Simulation summary

Compound; Space group; Method; V/N [Å^3/atom]; observed
In2SeS; P3m1; PBE+D3(BJ); 28; -
L12 Pt3Y; Pm-3m, No. 221; SevenNet-0 (machine-learned potential); 18; volume 16.93 Å³/atom (diffraction)